Computed values

GaAl2InS6 (R3, #146) by MACE-MPA-0 (machine-learned potential) -> min. optical phonon freq. at Γ (imag. as negative) 87.66 1/cm
FeAs (P63/mmc, #194) by DFT (r2SCAN) (remark: not the ground state; doubtful) -> cell volume per atom 15.3 Å^3/atom; vs experiment: FeAs (Pnma): volume = 13.82 Å³/atom (diffraction)
H3Cu2O3I (R-3m) by DFT (PBEsol) -> average DOS within approximately ±0.4 eV of the Fermi level 0.506 states/eV per atom, spin polarization P close to the Fermi level -17.00 %, maximum atom-resolved spin moment 0.549 μB
InCr2Sr2 (C2/c, #15) by DFT (PBE) -> a 10.28 Å, b 6.353 Å, lattice constant c 9.167 Å, lattice angle β of the conventional cell 101.6 °
TiZrPbSnO6 (Imm2, #44) by DFT (r2SCAN) -> a 5.618 Å, b 5.678 Å, lattice constant c 8.557 Å, D_calc 6.826 g/cc, mean NN distance 2.024 Å, shortest O–neighbor distance in the first coordination shell 1.784 Å
CaH4ZnO4, free-standing 2D crystal by DFT (PBE) -> valence band maximum below the vacuum level 4.36 eV
pyrargyrite Ag3SbS3 (R3c, #161), +1.2% (0001) biaxial strain by PET-OMat-S+D3(BJ) (machine-learned potential) -> strain energy 0.306 meV/atom, average in-plane stress (tensile positive) 0.200 GPa
GeSi4C4Sn (R3m, #160), -0.8% (0001) biaxial strain by GFN1-xTB (tight binding) -> calculated Eg 0.00 eV